Measurements on SrSO4 (Pnma) find a quadrupole coupling of 1.31 MHz (for S, for ³³S, by solid-state NMR). At the DFT (r2SCAN) level, SrSO4 [Cmcm] shows a magnitude of e²qQ/h at the S site of 0.580 MHz and a highest pure quadrupole resonance frequency of sulfur of 0.290 MHz.
According to r²SCAN+U, RbMo(SO4)2 [P-3, trigonal] has a magnitude of e²qQ/h at the Mo site of 1.26 MHz, a highest pure quadrupole resonance frequency of molybdenum of 0.379 MHz, a principal EFG component Vzz at the S site of -3.31 ×10²¹ V/m², a S quadrupolar asymmetry parameter ηQ of 0.00, a magnitude of e²qQ/h at the S site of 5.56 MHz and a highest pure quadrupole resonance frequency of sulfur of 2.78 MHz.
According to r²SCAN+rVV10, BaSbBr [P21/m, monoclinic] has a magnitude of e²qQ/h at the Sb site of 646 MHz, a highest pure quadrupole resonance frequency of antimony of 193 MHz, a principal EFG component Vzz at the Br site of -4.27 ×10²¹ V/m², a Br quadrupolar asymmetry parameter ηQ of 0.32, a magnitude of e²qQ/h at the Br site of 31.9 MHz and a highest pure quadrupole resonance frequency of bromine of 16.2 MHz.
At the DFT (r2SCAN) level, Ta4FeB [P4/mcc, tetragonal] shows a magnitude of e²qQ/h at the B site of 1.18 MHz and a highest pure quadrupole resonance frequency of boron of 0.590 MHz.
According to DFT (r2SCAN), YScNi2Ga2 [P-3m1, trigonal] has a magnitude of e²qQ/h at the Ga site of 49.1 MHz and a highest pure quadrupole resonance frequency of gallium of 24.5 MHz.
At the DFT (r2SCAN) level, CaPdZnGa2 [I-4m2] shows a magnitude of e²qQ/h at the Zn site of 0.852 MHz, a highest pure quadrupole resonance frequency of zinc of 0.256 MHz, a principal EFG component Vzz at the Ga site of -1.78 ×10²¹ V/m², a Ga quadrupolar asymmetry parameter ηQ of 0.63, a magnitude of e²qQ/h at the Ga site of 7.38 MHz and a highest pure quadrupole resonance frequency of gallium of 3.92 MHz.
According to DFT (r2SCAN), SrNb2O6 [Pbam, orthorhombic] has a magnitude of e²qQ/h at the Nb site of 51.4 MHz and a highest pure quadrupole resonance frequency of niobium of 8.50 MHz.
According to DFT (r2SCAN), Mg2HfIn3 [Cmmm, orthorhombic] has a magnitude of e²qQ/h at the Hf site of 510 MHz and a highest pure quadrupole resonance frequency of hafnium of 109 MHz.
According to DFT (r2SCAN), TiZnSb [P4/nmm, tetragonal] has a magnitude of e²qQ/h at the Zn site of 11.1 MHz, a highest pure quadrupole resonance frequency of zinc of 3.34 MHz, a principal EFG component Vzz at the Sb site of -10.9 ×10²¹ V/m², a Sb quadrupolar asymmetry parameter ηQ of 0.00, a magnitude of e²qQ/h at the Sb site of 143 MHz and a highest pure quadrupole resonance frequency of antimony of 42.9 MHz.
At the r²SCAN+rVV10 level, K2UOSe3 [Immm] shows a magnitude of e²qQ/h at the O site of 1.10 MHz and a highest pure quadrupole resonance frequency of oxygen of 0.292 MHz.
According to DFT (r2SCAN), KGeIO6 [P312, trigonal] has a magnitude of e²qQ/h at the Ge site of 7.31 MHz, a highest pure quadrupole resonance frequency of germanium of 1.22 MHz, a principal EFG component Vzz at the I site of 2.72 ×10²¹ V/m², an I quadrupolar asymmetry parameter ηQ of 0.00, a magnitude of e²qQ/h at the I site of 45.3 MHz and a highest pure quadrupole resonance frequency of iodine of 13.6 MHz.
At the DFT (r2SCAN) level, Ca12Zn6Ga [Im-3, cubic] shows a magnitude of e²qQ/h at the Zn site of 12.0 MHz, a highest pure quadrupole resonance frequency of zinc of 3.24 MHz and a principal EFG component Vzz at the Ga site of 0.00 ×10²¹ V/m².
According to r²SCAN+rVV10, BaSr2Bi2 [P-3m1, trigonal] has a magnitude of e²qQ/h at the Sr site of 14.8 MHz, a highest pure quadrupole resonance frequency of strontium of 2.46 MHz, a principal EFG component Vzz at the Bi site of 5.94 ×10²¹ V/m², a Bi quadrupolar asymmetry parameter ηQ of 0.00, a magnitude of e²qQ/h at the Bi site of 60.6 MHz and a highest pure quadrupole resonance frequency of bismuth of 10.1 MHz.
At the DFT (r2SCAN) level, KBiP4O12 [P21, monoclinic] shows a magnitude of e²qQ/h at the Bi site of 48.6 MHz and a highest pure quadrupole resonance frequency of bismuth of 7.86 MHz.
According to r²SCAN+rVV10, C14H28MnN2O12S2 [P-1, triclinic] has a magnitude of e²qQ/h at the Mn site of 30.5 MHz, a highest pure quadrupole resonance frequency of manganese of 9.04 MHz, a principal EFG component Vzz at the S site of 1.51 ×10²¹ V/m², a S quadrupolar asymmetry parameter ηQ of 1, a magnitude of e²qQ/h at the S site of 2.53 MHz and a highest pure quadrupole resonance frequency of sulfur of 1.46 MHz.
According to DFT (r2SCAN), Cu2AuAlSe4 [I-42m, tetragonal] has a magnitude of e²qQ/h at the Al site of 1.99 MHz, a highest pure quadrupole resonance frequency of aluminum of 0.597 MHz, a principal EFG component Vzz at the Se site of 7.53 ×10²¹ V/m² and a Se quadrupolar asymmetry parameter ηQ of 0.97.
At the DFT (r2SCAN) level, La3In3AlGe2 [P-62m, hexagonal] shows a magnitude of e²qQ/h at the In site of 97.4 MHz, a highest pure quadrupole resonance frequency of indium of 16.2 MHz, a principal EFG component Vzz at the Al site of 0.47 ×10²¹ V/m², an Al quadrupolar asymmetry parameter ηQ of 0.00, a magnitude of e²qQ/h at the Al site of 1.65 MHz and a highest pure quadrupole resonance frequency of aluminum of 0.496 MHz.
According to DFT (r2SCAN), BaLaCu2Ge2 [P-3m1, trigonal] has a magnitude of e²qQ/h at the La site of 10.4 MHz, a highest pure quadrupole resonance frequency of lanthanum of 2.23 MHz, a principal EFG component Vzz at the Cu site of 6.17 ×10²¹ V/m², a Cu quadrupolar asymmetry parameter ηQ of 0.00, a magnitude of e²qQ/h at the Cu site of 32.8 MHz and a highest pure quadrupole resonance frequency of copper of 16.4 MHz.
According to DFT (r2SCAN), Hf3Zr3ZnBi2 [P-62m, hexagonal] has a magnitude of e²qQ/h at the Zr site of 32.8 MHz, a highest pure quadrupole resonance frequency of zirconium of 9.35 MHz, a principal EFG component Vzz at the Zn site of -4.85 ×10²¹ V/m², a Zn quadrupolar asymmetry parameter ηQ of 0.00, a magnitude of e²qQ/h at the Zn site of 14.3 MHz and a highest pure quadrupole resonance frequency of zinc of 4.29 MHz.
According to DFT (r2SCAN), Ta4SnC2As [P-6m2, hexagonal] has a magnitude of e²qQ/h at the As site of 6.67 MHz and a highest pure quadrupole resonance frequency of arsenic of 3.33 MHz.
At the DFT (r2SCAN) level, TaNi2 [I4/mmm, tetragonal] shows a magnitude of e²qQ/h at the Ni site of 8.99 MHz and a highest pure quadrupole resonance frequency of nickel of 4.50 MHz.
According to DFT (r2SCAN), InZr2(PO4)3 [R-3c, rhombohedral] has a magnitude of e²qQ/h at the Zr site of 9.72 MHz, a highest pure quadrupole resonance frequency of zirconium of 2.92 MHz, a principal EFG component Vzz at the P site of -0.46 ×10²¹ V/m² and a P quadrupolar asymmetry parameter ηQ of 1.
At the DFT (r2SCAN) level, La2ScIr4Ga3 [P-4m2] shows a magnitude of e²qQ/h at the Sc site of 8.38 MHz and a highest pure quadrupole resonance frequency of scandium of 1.80 MHz.
At the r²SCAN+rVV10 level, BaZnMnTe3 [Cmcm, orthorhombic] shows a magnitude of e²qQ/h at the Zn site of 5.62 MHz, a highest pure quadrupole resonance frequency of zinc of 1.53 MHz, a principal EFG component Vzz at the Mn site of 1.13 ×10²¹ V/m², a Mn quadrupolar asymmetry parameter ηQ of 0.04, a magnitude of e²qQ/h at the Mn site of 9.05 MHz and a highest pure quadrupole resonance frequency of manganese of 2.71 MHz.
According to r²SCAN+rVV10, CsBiIn2I6 [R3, rhombohedral] has a magnitude of e²qQ/h at the Bi site of 2.63 MHz and a highest pure quadrupole resonance frequency of bismuth of 0.438 MHz.
At the DFT (r2SCAN) level, SrIrGa2 [Pmmn] shows a magnitude of e²qQ/h at the Ga site of 49.5 MHz and a highest pure quadrupole resonance frequency of gallium of 24.8 MHz.
At the DFT (r2SCAN) level, LaScZn4 [P6/mmm, hexagonal] shows a magnitude of e²qQ/h at the Sc site of 0.900 MHz, a highest pure quadrupole resonance frequency of scandium of 0.193 MHz, a principal EFG component Vzz at the Zn site of 4.81 ×10²¹ V/m², a Zn quadrupolar asymmetry parameter ηQ of 0.00, a magnitude of e²qQ/h at the Zn site of 14.2 MHz and a highest pure quadrupole resonance frequency of zinc of 4.26 MHz.
According to DFT (r2SCAN), SrCu2In3 [Cmcm, orthorhombic] has a magnitude of e²qQ/h at the Cu site of 7.70 MHz and a highest pure quadrupole resonance frequency of copper of 3.95 MHz.
At the r²SCAN+rVV10 level, RbSH [P21/m, monoclinic] shows a magnitude of e²qQ/h at the H site of 0.158 MHz, a highest pure quadrupole resonance frequency of hydrogen of 0.119 MHz, a principal EFG component Vzz at the S site of 19.7 ×10²¹ V/m², a S quadrupolar asymmetry parameter ηQ of 0.00, a magnitude of e²qQ/h at the S site of 33.0 MHz and a highest pure quadrupole resonance frequency of sulfur of 16.5 MHz.
At the DFT (r2SCAN) level, TiVP [Pnma, orthorhombic] shows a magnitude of e²qQ/h at the V site of 3.72 MHz, a highest pure quadrupole resonance frequency of vanadium of 0.797 MHz, a principal EFG component Vzz at the P site of 1.77 ×10²¹ V/m² and a P quadrupolar asymmetry parameter ηQ of 0.16.
According to DFT (r2SCAN), Ca2CuN [Cmcm] has a magnitude of e²qQ/h at the N site of 0.456 MHz and a highest pure quadrupole resonance frequency of nitrogen of 0.401 MHz.
At the r²SCAN+U level, CaScMo2O8 [I-4, tetragonal] shows a magnitude of e²qQ/h at the Sc site of 13.3 MHz and a highest pure quadrupole resonance frequency of scandium of 2.86 MHz.